Computed values

Task: estimate the rev-vdW-DF2 result for zirconium molybdate [P-3m1, trigonal] (+1% uniaxial strain along [1-100]).
Answer: V/N 16.2 Å^3/atom
Experiment gives unstrained ZrMo2O8 (C2/c) a volume of 13.00 Å³/atom (diffraction).

Q: What does PBEsol+SOC give for VCo2Si [Fm-3m]?
A: The calculated energy gap is 0.00 eV.

Task: estimate the PBEsol+DMFT result for Ir5CoAl4 [P4/mmm] (at 5 GPa).
Answer: maximum long-time d-shell magnetic moment in the paramagnetic phase 1.788 μB and largest instantaneous d-shell moment m_inst 1.996 μB

Task: estimate the DFT (PBEsol) result for Hf₃Cr₂In₃ [Immm, orthorhombic] (no spin).
Answer: calculated energy gap 0.00 eV

Q: What does hybrid DFT (HSE06) give for SrAg₂GeS₂Se₂ [C2, monoclinic]?
A: The V/N is 24.5 Å^3/atom.

Q: What does LAK give for ordered NbSe₀.₅S₀.₅ [Cm, monoclinic] (+2% biaxial strain in the (001) plane)?
A: The DOS within ~0.4 eV of EF is 0.627 states/eV per atom.

Task: estimate the DFT (PBEsol) result for Ni₂CuSe₆ [C2/m, monoclinic] (-2% uniaxial strain along [010]).
Answer: V/N 17.3 Å^3/atom

Q: What does hybrid DFT (HSE06) give for V₂WSiGe₅ [P1, triclinic] (-1.2% uniaxial strain along [010])?
A: The calculated energy gap is 0.00 eV.

Q: What does MACE-MPA-0 (machine-learned potential) give for CrB-type YCo [Cmcm]?
A: The V/N is 20.3 Å^3/atom.

Q: What does DFT (PBEsol) give for Zr₃Sb [I-4, tetragonal]?
A: The V/N is 22.4 Å^3/atom.

Task: estimate the DFT (r2SCAN) result for ordered RhIn₀.₂Al₀.₈ [P4/mmm, tetragonal].
Answer: DOS within ~0.2 eV of EF 0.263 states/eV per atom

Task: estimate the hybrid DFT (HSE06) result for Au₂CuSb [P4/mmm, tetragonal].
Answer: DOS within ~0.2 eV of EF 0.288 states/eV per atom and Fermi-surface average of vF 9.561 10⁵ m/s

Task: estimate the DFT (PBEsol) result for TiV₃Co₈ [P-4m2, tetragonal] (on the lattice of TiV3Cr8).
Answer: calculated energy gap 0.00 eV

Task: estimate the PBEsol+DMFT result for SRO [P6₃mc, hexagonal] (at 5 GPa).
Answer: maximum long-time d-shell magnetic moment in the paramagnetic phase 0.693 μB, largest instantaneous d-shell moment m_inst 1.637 μB and quasiparticle mass enhancement factor m*/mb 1.814

Q: What does r2SCAN+rVV10 give for Nb2SnReSe8 [Cm]?
A: The a is 13.04 Å, the b-axis lattice constant is 3.444 Å, the unit cell dimension c is 12.35 Å, the mass density is 6.819 g/cm3, the average nearest-neighbor distance is 2.577 Å and the β (conventional cell) is 99.83 degrees.

Q: What does DFT (r2SCAN) give for Ag₈In₃Sb [R3m, rhombohedral] (remark: doubtful: the k-mesh, or the interpolation on it, may be too coarse)?
A: The DOS within ~0.4 eV of EF is 0.268 states/eV per atom.

Q: What does hybrid DFT (HSE06) give for CoWAs₂ [P6₃/mmc, hexagonal]?
A: The lowest zone-centre optic mode frequency (negative when imaginary) is 95.43 cm^-1.

Q: What does DFT (PBEsol) give for AgMnF3 [Pm-3m]?
A: The magnetic moment is 0.95 μB/atom.

Q: What does hybrid DFT (HSE06) give for W₄PdGaS₈ [F-43m, cubic]?
A: The lowest zone-centre optic mode frequency (negative when imaginary) is 26.40 cm^-1.

Q: What does rVV10 give for C10H8N2S2 [P21/c] (at 3 GPa)?
A: The V/N is 9.2 Å^3/atom.
In the lab, C10H8N2S2 (P21/c) at ambient pressure shows a volume of 10.94 Å³/atom (153 K, diffraction).

Task: estimate the DFT (r2SCAN) result for TiPtGe [P4/nmm, tetragonal] (+0.75% biaxial strain in the (001) plane).
Answer: a 4.438 Å, unit cell dimension c 5.677 Å, mass density 9.374 g/cm3, average nearest-neighbor distance 2.613 Å, shortest Ti nearest-neighbour distance 2.565 Å and d_max from Ti to its first coordination shell 3.138 Å

Task: estimate the hybrid DFT (HSE06) result for Ca₂CN₂H₂ [P-3m1, trigonal].
Answer: electron effective mass m* 0.82 m0

Q: What does MACE-MPA-0 (machine-learned potential) give for FeCo₃Ni₃ [P6₃/m, hexagonal]?
A: The G_Hill is 91.98 GPa, the Young's modulus (Voigt–Reuss–Hill average) is 239.0 GPa, the elastic stiffness c11 is 332.2 GPa, the elastic stiffness c12 is 144.0 GPa, the elastic stiffness c13 is 111.4 GPa and the elastic stiffness c33 is 387.7 GPa.

Q: What does SevenNet-l3i5 (machine-learned potential) give for WGa₁₂ [Im-3, cubic] (remark: without LO-TO splitting)?
A: The highest phonon wavenumber at q = 0 (without LO–TO splitting) is 155 cm^-1.

Q: What does DFT (r2SCAN) give for MgIr2O6 [P-421m]?
A: The formation energy per atom is -1.28 eV/atom.

Q: What does hybrid DFT (HSE06) give for Ta₄CrW₃N₄ [I4mm, tetragonal] (+3% biaxial strain in the (001) plane, other dimensions held)?
A: The DOS within ~0.4 eV of EF is 0.254 states/eV per atom, the energy difference ΔE with respect to the unstrained lattice is 53.41 meV per atom and the mean in-plane stress σ∥ (positive = tensile) is 22.11 GPa.

Task: estimate the MACE-MPA-0 (machine-learned potential) result for In₃TiSn₂O₆ [C2/m, monoclinic] (C2/m order with 56% unlike pairs).
Answer: formation energy per atom -1.45 eV/atom

Q: What does DFT (PBEsol) give for La₂N [P6₃mc, hexagonal]?
A: The formation energy per atom is -0.97 eV/atom.

Task: estimate the DFT (PBEsol) result for SiCoGe [Pnma].
Answer: formation energy per atom -0.19 eV/atom

Task: estimate the N12 result for BaWPO₆ [P312, trigonal].
Answer: DOS within ~0.2 eV of EF 0.345 states/eV per atom, G_Hill 48.31 GPa, Young's modulus (Voigt–Reuss–Hill average) 127.4 GPa, elastic stiffness c11 270.3 GPa, elastic stiffness c12 142.4 GPa and elastic stiffness c13 51.35 GPa

Task: estimate the MS-B86bl result for In₃AlNSb₃ [P3m1, trigonal].
Answer: formation energy per atom 0.20 eV/atom

Task: estimate the DFT (PBEsol) result for Sr₅Bi₂OTe [P4/mmm, tetragonal] (at 3 GPa).
Answer: V/N 30.3 Å^3/atom